DFT results

We ran DFT (PBEsol) on trigonal RbSnInCl6 in P312 (remark: doubtful) and found that its hole conductivity effective mass (directional harmonic mean) is 6.649 m_0.

When BeHg2Zn2Se5 in I-4m2 is calculated with HSE06 hybrid DFT (remark: without LO-TO splitting), the highest optical phonon frequency at Γ is 479 cm-1.

When rhombohedral ordered Ga0.8Al0.2As0.2P0.8 in R3m is calculated with r2SCAN meta-GGA, the mean atomic volume is 20.8 Å³/atom.

When LaScO3 in P-6m2 is calculated with r2SCAN meta-GGA, the total (electronic + ionic) dielectric constant is 16.4. In experiments on LaScO3 (Pnma), the static permittivity is 30 (298 K).

We ran r2SCAN meta-GGA on monoclinic ordered Ba0.2Sr0.8O in C2/m and found that its wavenumber of the lowest-lying optical phonon at the Brillouin zone centre (negative if imaginary) is 78.19 cm-1, its Tr(κL)/3 at 300 K is 4.446 W/(m K) and its average κL at 300 K (isotopically pure) is 4.453 W/(m K).

We ran r2SCAN meta-GGA on triclinic KSeO4 in P-1 (remark: without LO-TO splitting) and found that its highest optical phonon frequency at Γ is 963 cm-1.

We ran optB86b-vdW on Al5P2AsSb2 in R3m and found that its hole conductivity effective mass (directional harmonic mean) is 0.278 m_0.

When orthorhombic ordered Sr0.5Ca0.5IrFeGe2 in C222 is calculated with DFT-LDA (remark: doubtful: it includes the strain energy of another functional's geometry), the ΔEf is -0.49 eV/atom.

When trigonal ReNb2S2Se4 in P3m1 is calculated with DFT (PBEsol), the DOS within ~0.2 eV of EF is 0.737 states/eV per atom, the spin polarization near the Fermi level is 24.53 % and the largest local magnetic moment (spin contribution) is 0.636 μB.

We ran LAK on kesterite AgCuZnSnSe4 and found that its theoretical bandgap energy is 0.40 eV. Measurements on AgCuZnSnSe4 (alloy, I-4) find a band gap of 1.12 eV (film).

When beta-BaHfP2O8 is calculated with SOGGA11, the theoretical lowest direct band-gap energy E_dir is 4.989 eV.

When PbPtO4 in P2/m is calculated with DFT-LDA, the DOS within ~0.2 eV of EF is 0.050 states/eV per atom.

When orthorhombic InAl2P3 in Imm2 (+1.2% equibiaxial strain in (001)) is calculated with TASK, the theoretical bandgap energy is 2.39 eV.

We ran PBEsol+D3(BJ) on Ba3SSe2 in Immm (remark: without LO-TO splitting) and found that its highest optical phonon frequency at Γ is 190 cm-1.

We ran HSE06 hybrid DFT on Cs3Tl2InO6 in C2/m and found that its theoretical bandgap energy is 2.38 eV.

When monoclinic ordered In0.5Al0.5P0.25Sb0.5As0.25 in C2 is calculated with HSE06 hybrid DFT, the theoretical lowest direct band-gap energy E_dir is 1.517 eV.

When hexagonal Ti4AgSiN2 in P-6m2 is calculated with HSE06 hybrid DFT (remark: without LO-TO splitting), the highest optical phonon frequency at Γ is 605 cm-1.

When rhombohedral MgMnC2O6 in R-3 (-0.5% equibiaxial strain in (10-10)) is calculated with HSE06 hybrid DFT, the lattice constant c is 15.33 angstrom, the ρ_calc is 3.383 g/cm3, the nearest-neighbor distance averaged over all atoms is 1.452 angstrom, the d_min(Mn–first shell) is 2.201 angstrom, the longest Mn bond length in the first coordination shell is 2.211 angstrom and the εzz (z normal to the (10-10) plane) is 0.342 %.

We ran PET-MAD-S 1.6 (machine-learned potential) on tetragonal CuNb2Sb3 in P-4m2 (under uniaxial strain of +1.5% in the [001] direction) and found that its wavenumber of the lowest-lying optical phonon at the Brillouin zone centre (negative if imaginary) is 86.49 cm-1.

We ran HSE06 hybrid DFT on rhombohedral ordered Mg0.4Cd0.4Hg0.2Te in R3m (-1.2% equibiaxial strain in (0001)) and found that its theoretical bandgap energy is 1.33 eV.

We ran r2SCAN-L on trigonal Mg2HgZn3Se6 in P3m1 (remark: doubtful: it includes the strain energy of another functional's geometry) and found that its ΔEf is -0.86 eV/atom.

When monoclinic Ti7MnGe4 in C2/m (+0.8% equibiaxial strain in (001)) is calculated with r2SCAN meta-GGA (remark: without LO-TO splitting), the highest optical phonon frequency at Γ is 368 cm-1.

We ran MACE-MPA-0 (machine-learned potential) on A15 Ta3Au in Pm-3n (+0.5% equibiaxial strain in (001)) and found that its wavenumber of the lowest-lying optical phonon at the Brillouin zone centre (negative if imaginary) is 52.61 cm-1.

When V3Zn6Al2Ga in C2/m (at 8 GPa) is calculated with HSE06 hybrid DFT, the DOS within ~0.4 eV of EF is 0.221 states/eV per atom.

When rhombohedral ordered Ge0.7Si0.3 in R3m is calculated with HISS, the mean atomic volume is 21.6 Å³/atom.

We ran DFT (PBEsol) on rhombohedral CsRhSe2 in R3m and found that its B0 is 59 GPa.

We ran r2SCAN meta-GGA on monoclinic Ca2La2CuAgP4 in Cm and found that its hole conductivity effective mass (directional harmonic mean) is 0.377 m_0.

When Sc6AlSnC2 in Fm-3m is calculated with PET-OMAD-S (machine-learned potential), the arithmetic mean of the Voigt and Reuss shear moduli is 86.11 GPa, the VRH-averaged elastic modulus E is 201.0 GPa, the max. Γ phonon freq. (computed cell) is 553.3 cm-1, the excess enthalpy over a mechanical mixture of Pm-3m Sc3AlC and Pm-3m Sc3SnC is -15.05 meV per atom, the polycrystalline Poisson's ratio ν (Hill average) is 0.167 and the longitudinal acoustic velocity (polycrystalline average) is 7.270 km/s.

We ran PBEsol+D3 on antiperovskite Sr3SnO in Pm-3m (under uniaxial strain of -1.6% in the [001] direction) and found that its strain energy per atom is 2.138 meV per atom and its uniaxial stress (tension positive) is -1.704 GPa.

We ran DFT (PBEsol) on tetragonal YCu2Ge2 in I4/mmm and found that its bulk resistivity at room temperature is 12.8 uOhm cm.

When cubic aluminum niobate (AlNbO4) in F-43m is calculated with DFT (PBEsol), the mean atomic volume is 23.7 Å³/atom.

We ran PET-MAD-S 1.6 (machine-learned potential) on Ti2VPd in P42/mmc and found that its wavenumber of the lowest-lying optical phonon at the Brillouin zone centre (negative if imaginary) is 125.7 cm-1.